Computed values

PdNi3Si4 (Pm, #6)
functional: PBEsol
formation energy: -0.58 eV per atom

Li6Hf2O7 (C2/c, #15), +2.4% [100] uniaxial strain, lateral dimensions fixed
functional: PBE
mean electron effective mass: 0.81 electron masses

GeBiInTe4 (I-4m2, #119), under an applied pressure of 2 GPa
functional: MACE-MPA-0 (machine-learned potential)
volume: 31.5 Å³ per atom

Ca2ScNbO6 (I4/m, #87)
functional: PBE
volume: 12.6 Å³ per atom

AlB3N4 (Imm2), at 1 GPa
functional: PBE0
theoretical band gap: 4.51 eV

PdCd (P-6m2, #187)
functional: revPBE
elastic constant C13: 81.88 GPa
elastic constant C33: 179.9 GPa
elastic constant C44: 42.34 GPa
Poisson's ratio (Hill average): 0.378
longitudinal speed of sound in a polycrystal: 3.502 km/s
transverse speed of sound in a polycrystal: 1.551 km/s

Cr2O3 (R-3c, #167), under an applied pressure of 10 GPa
functional: PBE
lattice constant a: 4.860 Å
lattice constant c: 13.68 Å
density: 5.411 g/cm³
mean distance to the nearest neighbour: 1.937 Å
shortest distance from O to its first shell of neighbours: 1.937 Å
longest distance from O to its first shell of neighbours: 2.004 Å
experimental value: Cr2O3 (R-3c) at ambient pressure: density 5.21 g/cm³ (specific gravity); Cr2O3 (eskolaite, α-Al2O3 type, R-3c) at ambient pressure: a = 4.954, c = 13.584 Å (299 K, X-ray diffraction)

hexagonal La2O2S, +0.75% isotropic strain within the (0001) plane
functional: PBE
theoretical band gap: 3.08 eV

InGaAlSb3 (P3m1, #156)
functional: PBEsol
formation energy: -0.08 eV per atom

IrPtO4 (Pmmm, #47)
functional: PBE
longest distance from Pt to its first shell of neighbours: 2.032 Å

akimotoite (MgSiO3) (R-3, #148), +2% uniaxial strain parallel to [0001]
functional: r2SCAN+rVV10
volume: 8.8 Å³ per atom
experimental value: unstrained MgSiO3 (R-3): volume 8.75 Å³/atom (diffraction)

Hf4Ti4Si5 (Cmmm, #65)
functional: MACE-MPA-0 (machine-learned potential)
remark: doubtful: it relaxed to a cell whose proportions differ from the given one's by over 8%
shear modulus (Hill average): 20.06 GPa
Young's modulus (Hill average): 56.77 GPa

Mg6S3Te2Se (P31m, #157), +1% isotropic strain within the (0001) plane
functional: PBE
energy relative to the unstrained cell: 1.244 meV/atom
mean in-plane stress, positive in tension: 0.726 GPa

Sb2SeTe2 (R3m, #160)
functional: LDA (VWN)
theoretical band gap: 0.18 eV
experimental value: Sb2SeTe2 (alloy, R-3m): band gap 0.42 eV (98 K, FTIR)

MoO3-II (P2_1/m, #11)
functional: r2SCAN
remark: doubtful: it includes the strain energy of another functional's geometry
energy relative to the P21/c structure: 27.80 meV/atom

Pb3ZrTi2O9 (P4mm, #99), -3% isotropic strain within the (001) plane
functional: PBEsol
volume: 13.4 Å³ per atom

Mg2Zn3O5 (I-4m2)
functional: TPSS
theoretical band gap: 1.45 eV
experimental value: Zn0.6Mg0.4O (alloy, wurtzite, P63mc): optical gap 4.35 eV (film, 298 K, approximate, excitonic absorption edge, barrier layers, optical transmittance)

TiHfCN (P4/mmm, #123), -1.6% uniaxial strain parallel to [001]
functional: PET-OMAD-S (machine-learned potential)
remark: without LO-TO splitting
highest zone-center phonon frequency: 645 cm⁻¹

WHfO4 (Pmn2_1, #31), using the WTiO4 cell parameters
functional: PBE
mean distance to the nearest neighbour: 1.972 Å
mean distance from the Hf site to its 6 nearest neighbours: 2.025 Å

Pt4GeSi (P-6)
functional: PBE
density of states within about 0.4 eV of the Fermi level: 0.198 states/eV per atom

TiWCoAl5 (P4/mmm, #123)
functional: PBE
lowest optical phonon at the zone centre (negative if imaginary): 70.70 cm⁻¹

La2Au4AgIn (R-3m, #166)
functional: MACE-MPA-0 (machine-learned potential)
remark: doubtful: it relaxed to a cell whose proportions differ from the given one's by over 8%
volume: 23.7 Å³ per atom

Ni2PtCuAl2 (P-4m2), at 5 GPa
functional: PBEsol
theoretical band gap: 0.00 eV

TiTaRuCu (F-43m, #216), under an applied pressure of 4 GPa
functional: PBE
lowest optical phonon at the zone centre (negative if imaginary): 126.5 cm⁻¹